{"formula": "WMoSeTe3", "sg": "Pmm2", "case": "Sb substituting for Te (site 1 of 3), 1 in 12", "xc": "r2SCAN", "remark": "doubtful: it includes the strain energy of another functional's geometry", "substitution energy [eV]": 1.33}
{"formula": "Ca3Ag2Zn7", "sg": "R-3m", "xc": "r2SCAN+D3(BJ)", "volume [Å³ per atom]": 18.5}
{"formula": "Hg3AsS4Cl", "sg": "P63mc", "case": "O substituting for Cl, 1 in 4", "xc": "DD-RSH-CAM", "calculated widest gap near the Fermi level [eV]": 1.510, "calculated gap between filled and empty levels [eV]": 1.510, "net spin moment of the cell [μB]": 1, "largest spin moment on one atom [μB]": 0.157, "measured": "undoped Hg3AsS4Cl (P63mc): band gap = 2.41 eV (optical absorption)"}
{"formula": "C4Si2Ta3Ti3", "sg": "P-3m1", "case": "neutral N_i center, 48-atom cell", "xc": "PBEsol", "density of states within about 0.4 eV of the Fermi level [states/eV per atom]": 0.322}
{"formula": "ScPd2Ga", "sg": "P63/mmc", "case": "(11-20) surface, 10.6 Å film", "xc": "BEEF-vdW", "work function [eV]": 4.36}
{"formula": "YSc7", "sg": "Fm-3m", "case": "neutral Sc vacancy (next to 10 Sc and 2 Y), 32-atom cell, Y-rich", "xc": "OFR2", "remark": "doubtful: it includes the strain energy of another functional's geometry", "formation energy [eV]": 2.04}
{"formula": "CuSb3Ti2", "sg": "P-4m2", "case": "Ge_Sb center (5-fold site), 1 in 12", "xc": "PET-MAD-S 1.6 (machine-learned potential)", "substitution energy [eV]": 0.46}
{"formula": "Al4Co2NiRu", "sg": "P4/mmm", "xc": "r2SCAN", "density of states within about 0.4 eV of the Fermi level [states/eV per atom]": 0.403}
{"formula": "AlO4W", "sg": "C2/m", "case": "In_Al center, 1 in 8", "xc": "AM05", "remark": "doubtful: the cells may differ in a second way, such as a distortion that only some of them made, so their differences needn't come from the stated change", "calculated widest gap near the Fermi level [eV]": 1.012, "calculated gap between filled and empty levels [eV]": 1.012}
{"formula": "C2Hf3N2Zr", "sg": "C2/m", "case": "(010)-oriented surface, 8.1 Å film", "xc": "r2SCAN", "mean distance to the nearest neighbour [Å]": 2.190, "distance between the film's outermost nuclei [Å]": 6.482, "shortest distance between two atoms [Å]": 2.116}
{"formula": "Mg2Cd3S3Se2", "sg": "R3m", "case": "(11-20) surface, 8.3 Å film", "xc": "PBEsol", "calculated band gap [eV]": 1.88}
{"formula": "1T-S2Ti", "sg": "P-3m1", "case": "Se_Ti center, 1 in 9", "xc": "HSE03", "calculated widest gap near the Fermi level [eV]": 0.829, "calculated gap between filled and empty levels [eV]": 0.829, "measured": "undoped S2Ti (P-3m1): band gap = 0.2 eV (approximate, degenerate semiconductor)"}